Simulation summary

We ran DFT-PBEsol on Li3AlGa2O6 (C2/m) and found that its longitudinal speed of sound in a polycrystal is 7.494 km/s, its transverse speed of sound in a polycrystal is 4.401 km/s and its elastic Debye temperature is 709.1 K.

We ran DFT (LDA) on ThCoAu (P63/mmc) and found that its density of states within about 0.4 eV of the Fermi level is 1.220 states/eV per atom, its spin polarisation near the Fermi level is -23.40 % and its largest spin moment on one atom is 0.781 μB.

When AlZr2NbO8 (I-4) is calculated with HSE06@PBE, the theoretical band gap is 4.96 eV.

We ran DFT-r2SCAN on a (11-20)-oriented FeCo2 surface (P-6m2) (7.3 Å thick) and found that its net magnetic moment is 2.19 μB per atom.

When a (001)-oriented Ti2HfCN2 surface (Immm) (13.9 Å thick) is calculated with PET-OMat-S (machine-learned potential), the surface energy is 2.48 J/m².

When a (100)-oriented Al5PAs4 surface (I-4m2) (6.0 Å thick) is calculated with DFT (LDA) (remark: doubtful: it includes the strain energy of another functional's geometry), the surface energy is 1.04 J/m².

When a (11-20)-oriented Ga5PAs4 surface (R3m) (8.1 Å thick) is calculated with DFT (LDA), the ionization potential is 5.19 eV.

When PdSe2 (puckered pentagonal layered, Pbca) is measured, the work function is 4.88 eV (film, 20 layers, Kelvin probe force microscopy). When a (001)-oriented PdSe2 surface (Pa-3) (9.3 Å thick) is calculated with DFT-PBEsol, the work function is 4.92 eV.

We ran DFT (LDA) on the (0001) surface of WSiGe (P3212) (11.1 Å film) and found that its work function is 4.64 eV.

When a (001)-oriented orthorhombic PtGe surface (9.1 Å thick) is calculated with DFT (LDA), the density of states within about 0.2 eV of the Fermi level is 0.445 states/eV per atom.

When a neutral Na interstitial in NaAlSi (Cmme) (under -1% of biaxial strain in the (110) plane, 24-atom cell) is calculated with DFT-PBE, the largest shift of a host atom is 0.411 Å.

We ran PBE+D3(BJ) on a sheet of TiS2 (P-3m1) (1 layer) and found that its work function is 5.71 eV.

When a (001)-oriented cubic ZrOS surface (5.7 Å thick) is calculated with DFT-PBEsol, the theoretical band gap is 2.26 eV.

We ran PBE+D3(BJ) on Sn4As3P (Pm-3m) and found that its longitudinal speed of sound in a polycrystal is 4.391 km/s, its transverse speed of sound in a polycrystal is 2.481 km/s and its elastic Debye temperature is 287.6 K.

When a neutral H interstitial in Hf2Zr2TiN5 (R3m) (40-atom cell, from the pure elements) is calculated with DFT-PBEsol, the formation energy is 1.40 eV.

We ran HSE06@PBE on ZrGeTe4 (Cmc21) and found that its theoretical smallest direct gap is 0.984 eV.

When V12FeCoNi2 (Fm-3) is calculated with WC, the density of states within about 0.4 eV of the Fermi level is 1.016 states/eV per atom.

We ran DFT-r2SCAN on a sheet of In4Te2SeS (Cm) (1 layer) (remark: doubtful) and found that its electron affinity is 4.10 eV.

We ran revPBE on bismuth at the molybdenum position (Bi_Mo) (site 2 of 2) in δ-MoN (P6_3mc) (1 out of 16) and found that its density of states within about 0.4 eV of the Fermi level is 0.452 states/eV per atom.

In experiments on Ca3GeO (Imma), the band gap is 0.8 eV (powder, diffuse reflectance). We ran HSEsol on cubic antiperovskite Ca3GeO (Pm-3m) and found that its theoretical band gap is 0.48 eV.

When SnPtTe4 (Imma) is calculated with DFT-r2SCAN (remark: doubtful: it includes the strain energy of another functional's geometry), the formation energy is -0.26 eV per atom.

As measured, bulk MgO (Fm-3m) has a band gap of 7.8 eV. When the (001) surface of MgO (Fm-3m) (16.8 Å film) is calculated with DFT-r2SCAN, the theoretical band gap is 4.35 eV.

When antimony at the tantalum position (Sb_Ta) in TaSi2C3 (P3m1) (1 out of 4) is calculated with DFT-PBE, the density of states within about 0.4 eV of the Fermi level is 0.317 states/eV per atom.

We ran DFT-PBE on a neutral silicon-site vacancy (V_Si) (site 1 of 2) in NbSi2C3 (P3m1) (supercell size: 24 atoms, reference: pure elements) and found that its formation energy is 5.40 eV.

We ran PET-OMat-S (machine-learned potential) on a (100)-oriented MgTaNbO6 surface (P-42_1m) (7.1 Å thick) and found that its surface energy is 0.91 J/m².

We ran DFT-PBEsol on the (010) surface of W2GeSi3 (Amm2) (9.1 Å film) and found that its work function is 4.46 eV.

When neutral antisite zirconium on the molybdenum sublattice (Zr_Mo) in ZrMoS3Te (P3m1) (supercell size: 24 atoms, reference: pure elements) is calculated with DFT (LDA) (remark: doubtful: it includes the strain energy of another functional's geometry), the formation energy is -1.86 eV.

We ran DFT-PBEsol on a sheet of TaMoS2Se2 (Pm) (1 layer) and found that its density of states within about 0.2 eV of the Fermi level is 0.595 states/eV per atom.

When an ultrathin sheet of WMoTe4 (Pmma) (layer count 3) is calculated with DFT (LDA), the ionization potential is 4.99 eV.

We ran DFT-PBE on a (100)-oriented Hf2GeSi3 surface (C2) (6.6 Å thick) and found that its density of states within about 0.2 eV of the Fermi level is 0.522 states/eV per atom.

When BiSbSe2Te (R-3m) is calculated with SevenNet-0+D3(BJ) (machine-learned potential), the volume is 29.0 Å³ per atom.

When a (001)-oriented Ni3Sn4 surface (C2/m) (5.0 Å thick) is calculated with DFT-PBE, the density of states within about 0.2 eV of the Fermi level is 0.690 states/eV per atom.